Computed values

At the r2SCAN+rVV10 level, CaAlTeI2 (No. 156) (no spin) shows a volume of 36 Å³ per atom.

At the DFT (PBE) level, Rb4SnO4 (P-421c) shows a volume of 24 Å³ per atom. Measurements on Rb4SnO4 (P-1) find a volume of 22.45 Å³/atom (293 K, diffraction).

According to r2SCAN+rVV10, YAlH6 (No. 166) has a volume of 8 Å³ per atom.

According to rev-vdW-DF2, LiAuI4 (No. 14) has a volume of 33 Å³ per atom. Experimentally, it has a volume of 33.09 Å³/atom (diffraction).